Computed values

Formula & Space group & System & Functional & Remark & Result & measured \\
\hline
Ag3PO4 & P-43n & - & DFT (r2SCAN) & - & lowest optical phonon at the zone centre (negative if imaginary) -35.93 cm⁻¹ & - \\
ordered Sr$_{0.5}$Ca$_{0.5}$O & R$\bar{3}$m & ε_[0001] = -2.4%, uniaxial & HSE06+D4 & - & calculated band gap 4.9 eV & - \\
InGaAl2P4 & R3m & - & DFT-PBEsol & - & energy of formation -0.4 eV/atom & - \\
ZnCo$_{2}$Ge & Fm$\bar{3}$m & - & PET-OMat-S (machine-learned potential) & - & volume 12 Å³/atom & - \\
rhombohedral perovskite LaAlO$_{3}$ & - & ε_[1$\bar{1}$00] = +0.8%, uniaxial & MACE-MPA-0 (machine-learned potential) & - & volume 11 Å³/atom & unstrained LaAlO3 (R-3c): volume 10.85 Å³/atom (diffraction) \\
HfTiN2 & C2/m & +3% biaxial strain in the (100) plane & DFT-PBEsol & - & lattice constant a 10.01 Å; lattice constant b 3.182 Å; lattice constant c 5.526 Å; density 9.757 g/cm³; mean distance to the nearest neighbour 2.157 Å; shortest distance from Ti to its first shell of neighbours 2.136 Å & - \\
AgReO$_{4}$ scheelite & - & - & DFT-PBE & doubtful & hole mass (harmonic mean over directions) 3.426 m_e & - \\
ordered Hf$_{0.4}$Zr$_{0.6}$Se$_{2}$ & R$\bar{3}$m & - & MACE-MPA-0 (machine-learned potential) & - & elastic constant C44 21.60 GPa; Poisson's ratio (Hill average) 0.281; longitudinal speed of sound in a polycrystal 4.457 km/s; transverse speed of sound in a polycrystal 2.461 km/s; elastic Debye temperature 291.2 K & - \\
ordered InGa$_{0.5}$Al$_{0.5}$S$_{3}$ & R3 & ordering with R3 symmetry, 12% of pairs unlike & HSE06+D3(BJ)-ATM & doubtful: it includes the strain energy of another functional's geometry & energy relative to the R3 order with 75% unlike pairs -0.198 meV/atom & - \\
Mg$_{2}$Cd$_{4}$Se$_{3}$Te$_{3}$ & P3m1 & - & PET-OMAD-S (machine-learned potential) & without LO-TO splitting & top optical phonon 283 cm-1 & - \\
MnFe$_{2}$ & Cmme & (100) plane strained biaxially by +0.8% & DFT-PBEsol & - & density of states within about 0.2 eV of the Fermi level 1.268 states/eV per atom; spin polarisation near the Fermi level 47.64 %; largest spin moment on one atom 2.172 μB; energy relative to the unstrained cell 1.037 meV/atom; mean in-plane stress, positive in tension 2.060 GPa & - \\
TiMoN & I-4m2 & +2% uniaxial strain along [001] & DFT (LDA) & - & volume 12 Å³/atom & - \\
ordered HgGaSe$_{1.5}$Te$_{0.5}$ & P3m1 & lattice parameters set to In$_{2}$Ga$_{2}$Se$_{3}$Te values & PBE+D3(BJ) & - & density of states within about 0.2 eV of the Fermi level 0.399 states/eV per atom & - \\
ordered Ta$_{0.5}$Nb$_{0.5}$Sb & Imm2 & - & DFT-PBE & doubtful & shear modulus (Hill average) 50.13 GPa; Young's modulus (Hill average) 133.3 GPa; Poisson's ratio (Hill average) 0.330; longitudinal speed of sound in a polycrystal 4.434 km/s; transverse speed of sound in a polycrystal 2.236 km/s; elastic Debye temperature 268.8 K & - \\
ordered Na$_{0.25}$Li$_{0.75}$H & Pmmm & - & SevenNet-0+D3(BJ) (machine-learned potential) & - & bulk modulus 50 GPa & - \\
HfSnO$_{4}$ & Cmmm & - & DFT-PBE & - & mean electronic relative permittivity 4.464 & - \\